Computed values

OFR2 predicts that Ca₂TaNO₃ in Cmcm has a ΔHf of -2.65 eV atom⁻¹.
r2SCAN+rVV10 predicts that rhombohedral LaFeO₃ (+1.2% biaxial strain parallel to (0001)) has a cell volume per atom of 12.3 A^3/atom. Experiment gives unstrained LaFeO3 (Pnma) a volume of 12.14 Å³/atom (275 K, diffraction).
DFT (r2SCAN) gives PdAl₂ in P6̄2m a density ρ of 5.930 g/cm³, an avg. NN distance rNN of 2.604 Å, a unit-cell parameter a of 7.219 Å, a c of 2.985 Å and an average distance from the Pd site to its 11 nearest neighbors of 2.712 Å.
hybrid DFT (HSE06) gives Ti2In in Cmcm (remark: without LO-TO splitting) a top zone-centre optical mode of 290 cm⁻¹.
DFT (r2SCAN) gives NaAuF₂ in R3̄m an ε(0) of 5.2.
DFT (PBEsol) predicts that GeSe₂ in I4̄2d has a cell volume per atom of 26.8 A^3/atom.
AM05 gives HfPt₂Ni in P4/mmm a calculated electronic band gap of 0.00 eV.
MACE-MPA-0 (machine-learned potential) predicts that In₃B₂P₃As₂ in Imm2 has a cell volume per atom of 20.9 A^3/atom.
GLLB-SC gives rutile GeO₂ in P4₂/mnm a calculated electronic band gap of 3.66 eV. In experiments on it, the band gap is 4.68 eV (rutile, 10 K, optical absorption).
rVV10 predicts that MnPbSeTe in Pmn2₁ (remark: not the ground state) has a net magnetic moment μ of 1.24 Bohr magnetons per atom.
EAM (force field) predicts that TiAu4 in I4/m (+1.6% biaxial strain in the (110) plane) (remark: without LO-TO splitting) has a top zone-centre optical mode of 191 cm⁻¹.
PET-OMat-S (machine-learned potential) gives Pd2AuCu in P4/mmm a C44 of 60.97 GPa, a Voigt-Reuss-Hill Poisson ratio ν_VRH of 0.375, an isotropic aggregate VP of 3.914 km/s, an isotropic aggregate VS of 1.749 km/s and an elastic Debye temperature θD of 237.4 K.
DFT (r2SCAN) gives CaMg3SnN4 in Cm a min. optical phonon freq. at Γ (imag. as negative) of 61.21 cm⁻¹, a mean clamped-ion dielectric constant of 5.659 and a directionally averaged long-wavelength refractive index of 2.379.
SCAN+rVV10 gives HfSH₂ in R3̄m a ΔHf of -0.96 eV atom⁻¹.
hybrid DFT (HSE06) gives Sr2CaAl in P4mm a ΔHf of -0.06 eV atom⁻¹.
MACE-MPA-0 (machine-learned potential) predicts that BaGaPO in P3m1 (remark: without LO-TO splitting) has a top zone-centre optical mode of 498 cm⁻¹.